| Compound | Space group | System | Theory | Remark | Result | experiment |
|---|---|---|---|---|---|---|
| gas-phase dissociative ionization e⁻ + Si(NMe2)3(OMe) → Si(NMe2)2(OMe) + NMe2⁺ + 2 e⁻ | - | - | r2SCAN-D4//ωB97X-D3(BJ) | not checked against measurements; a ground state's spin is unsure; the ion is taken intact, though it has a lower isomer | thermochemical threshold energy at 0 K 12.49 eV | - |
| monoclinic (P21/c) Hf0.5Zr0.5O2 with La on 12.5% of the cation sites, Si on 6.25% of the cation sites and compensating vacancies on 3.12% of the O sites | - | stress-free, one quasi-random Hf13Zr13La4Si2O62 cell | r2SCAN+rVV10 | - | density 7.379 g/cm³; effective polar phonon frequency 320 cm-1 | - |
| reactant complex of the gas-phase oxidative addition Ru(chd)(CO)2 + Si2H6 → Ru(SiH3)2(chd)(CO)2 | - | singlet; chd: 1,3-cyclohexadiene | PBE0-D3(BJ)//ωB97X-D3(BJ) | not checked against measurements | enthalpy at 298 K relative to the separated reactants -120.3 kJ/mol | - |
| MoSi2 | I4/mmm | substrate-free layer, 0.91 nm thick, parallel to the (110) plane, thickness of 4 atomic planes | PBEsol on rescaled r2SCAN geometries | not checked against measurements | excess energy over the bulk crystal (0 K) 0.446 eV/atom; excess energy per nominal surface area (0 K) 2.43 J/m² | - |
| the reaction HCl* → Cl* + H* on Ni/Si-terminated NiSi(111) | - | - | r2SCAN+rVV10//rev-vdW-DF2 | not checked against measurements | reaction energy (each species adsorbed separately) -2.16 eV | - |
| Pt2Si3 | P6_3/mmc | - | optB88-vdW//rev-vdW-DF2 | has imaginary modes | harmonic enthalpy of formation at 298 K -0.432 eV/atom | - |
| In-Ga-O in the amorphous phase (In:Ga at. ratio 2:1) | - | O atom (neighbours Ga at 1.89 Å (which has 5 O), In at 2.11 Å (4 O), In at 2.23 Å (6 O); 2.55 Å from the defect) at an O vacancy (charge +1; the missing O was bonded to 4 In; nearest metals In at 2.1 Å, In at 2.1 Å, In at 2.4 Å, In at 2.4 Å and Ga at 3.8 Å) | HSE06 on r2SCAN geometries | not checked against measurements; a learned potential made the glass; it may ionize in a larger cell | isotropic ¹⁷O hyperfine coupling -63.2 MHz; principal ¹⁷O hyperfine value (smallest in size) -52.7 MHz; principal ¹⁷O hyperfine value (middle in size) -53.1 MHz; principal ¹⁷O hyperfine value (largest in size) -83.8 MHz | - |
| gaseous SiH3(iBu)⁺ | - | doublet, cation of: isobutylsilane | ωB97X-D3(BJ) | - | Si-H distance (center to ligand) 1.474 Å; Si-C distance (center to ligand) 2.079 Å; smallest C-Si-H angle 100 degrees; largest C-Si-H angle 103 degrees; H-Si-H angle 116 degrees | - |
| O vacancy with 2 added H atoms near the amorphous SiO2/amorphous InGaZnO4 interface | - | a-SiO2 side of interface 1, d = 0.3 Å | DFT (r2SCAN) | one site in one model; a nearby site is lower; a lower state of another sort isn't counted; not checked against measurements | binding energy (positive if bound) relative to 2 free H atoms (charge +2 before and after) 6.74 eV; binding energy (positive if bound) relative to 2 free H atoms (Fermi level at mid-gap of amorphous InGaZnO4) 6.74 eV; binding energy (positive if bound) relative to 2 free H atoms (Fermi level at the CBM of amorphous InGaZnO4) 6.74 eV | - |
| *SiF2I → *SiF2 + *I on CoSi2(111) (Si-terminated) | - | - | rev-vdW-DF2 | this method missed its lab check | activation barrier from the adsorbed reactant 0.05 eV | - |
| zincblende CdTe | - | H in an interstitial position, at the lowest point of the migration energy curve | hybrid DFT (HSE06) | not checked against measurements | lowest principal value of the elastic dipole (positive if it expands the crystal) (charge +1, Fermi level at the valence band top) 5.0 eV; middle principal value of the elastic dipole (positive if it expands the crystal) (charge +1, Fermi level at the valence band top) 5.0 eV; highest principal value of the elastic dipole (positive if it expands the crystal) (charge +1, Fermi level at the valence band top) 6.5 eV | - |
| Rh(111) with adsorbed NO and no other surface species or termination layer | - | adsorbed without dissociation, 1.01/nm² | r2SCAN+rVV10 | - | deformation energy of the surface 0.17 eV; deformation energy of the adsorbate 0.14 eV; interaction energy of the deformed adsorbate and surface -3.00 eV; nonlocal dispersion term of the adsorption energy -0.18 eV; zero-point energy change on adsorption 0.07 eV; highest harmonic wavenumber of the adsorbate 1528 cm-1 | - |
| diamond cubic Si | Fd-3m | Ni in an interstitial position, electrically neutral | DFT (r2SCAN) | - | distance from Ni to Si (the 3 nearest Si) 2.29 Å; distance from Ni to Si (the 4th to 6th nearest Si) 2.36 Å | - |
| the reaction cyclo[CH2CH2CH2CH2CH2CH2CH2CH]* → cyclo[CH2CH2CH2CH2CH2CH2CHCH]* + H* on Si-terminated PtSi(011) (axes b < a < c) | - | - | RPBE//rev-vdW-DF2 | not checked against measurements | reaction energy (each species adsorbed separately) -0.30 eV | - |
| Al,F-codoped monoclinic Hf0.5Zr0.5O2 (P21/c) with Al on 12.5% of cation sites and F on 6.25% of anion sites | - | fully relaxed, single Hf14Zr14Al4O60F4 SQS | DFT (r2SCAN) | not checked against measurements | mean optical permittivity 4.41 | - |
| amorphous Ga2O3 | - | Ga atom (bonded to 4 O at 1.82 to 1.83 Å), no defects, quench #3 | r2SCAN with semicore states | such values missed their lab check; a learned potential made the glass | quadrupole coupling C_Q of ⁷¹Ga -8.1 MHz | - |
| the reaction CHNH* → HCN* + H* on Si-terminated HfSi(210) (axes b < c < a) | - | - | optB88-vdW//rev-vdW-DF2 | not checked against measurements | reaction energy (each species adsorbed separately) 0.28 eV | - |
| β-Si3N4(0001) termination carrying 6.0 NH2 + 6.0 NH per nm² | - | surface N atom (bonded to H and 2 Si; donating an H bond to N; 1.5 Å below the surface's top heavy atom; one of 9 alike) | r2SCAN ΔSCF on r2SCAN+rVV10 geometries | its lab check passed, but had no case like this | core-level N 1s binding energy (from the vacuum level, calibrated to one measured line) 400.95 eV; core-level N 1s binding-energy shift (relative to the substrate's own line) 0.53 eV; initial-state part of the N 1s shift (relative to the substrate's own line) 0.06 eV; final-state (screening) part of the N 1s shift (relative to the substrate's own line) 0.47 eV | - |
| amorphous InGaZnO4 | - | O atom (bonded to 2 In and 1 Ga; 3.62 Å from the defect) at interstitial H (charge +1; as a hydroxyl; nearest metals Zn at 2.3 Å, Ga at 2.4 Å, Zn at 2.8 Å, In at 3.0 Å and Ga at 3.1 Å) | LAK on r2SCAN geometries | such values missed their lab check; a learned potential made the glass; the structure isn't a minimum in HSE06; includes a lasting rearrangement of the glass | quadrupole coupling C_Q of ¹⁷O 3.56 MHz | - |
| gas-phase dissociative electron attachment e⁻ + SiCpF2 → SiF2 + Cp⁻ | - | - | PBE0-D3(BJ)//ωB97X-D3(BJ) | not checked against measurements | thermochemical threshold energy at 0 K -0.56 eV | - |
| Pd5CdAs | P4/mmm | - | DFT (r2SCAN) | - | lattice constant a 4.005 Å; lattice constant c 7.040 Å | a = 3.976, c = 6.987 Å (powder XRD) |
| F⁻-assisted reaction Si(OSiH3)(OH)2-OSiH3 + H2O (aq, Si-O cleavage, SiO2 cluster model) | - | with 3 extra explicit water molecules and 1 M etchant, via an associative route | r2SCAN-D4/SMD//B3LYP-D4 | this method missed its lab check | Gibbs energy of the reactant complex relative to the separated reactants (25 °C) 1.6 kJ/mol; Gibbs energy of the first transition state relative to the separated reactants (Si-O forms, 25 °C) 53.0 kJ/mol; Gibbs energy of the first intermediate relative to the separated reactants (adduct, 25 °C) 48.3 kJ/mol; Gibbs energy of the second transition state relative to the separated reactants (H transfer, 25 °C) 53.2 kJ/mol; Gibbs energy of the second intermediate relative to the separated reactants (adduct, 25 °C) 46.6 kJ/mol; Gibbs energy of the third transition state relative to the separated reactants (H transfer, 25 °C) 62.9 kJ/mol | - |
| saddle point for the gas-phase GeCl4 + SiHCl3 → GeCl3SiCl3 + HCl silylation reaction | - | via the spin-singlet route | ωB97X-D3(BJ) | - | H-Cl distance (forming bond) 1.67 Å; H-Cl Mayer bond order (forming bond) 0.33 | - |
| dissociative attachment process e + CHCl2Br → Cl⁻ + CHClBr in the gas phase | - | - | B2GP-PLYP-D3(BJ)//ωB97X-D3(BJ) | not checked against measurements | thermochemical threshold energy at 0 K -0.43 eV | - |